InN in F-43m, +1% uniaxial strain along [110]; SOGGA11; volume: 15.8 Å^3/atom [experimental value: unstrained InN (P63mc): volume = 15.39 Å³/atom (diffraction)]
MoVSe3Te in P3m1, with the lattice vectors of TaMoSe3Te; r²SCAN+D3(BJ); density of electronic states g(E) within roughly 0.2 eV on either side of the Fermi level: 0.147 states/eV per atom; electron spin polarization in an energy window around E_F: 55.44 %; maximum spin magnetic moment on a single atom: 1.228 μ_B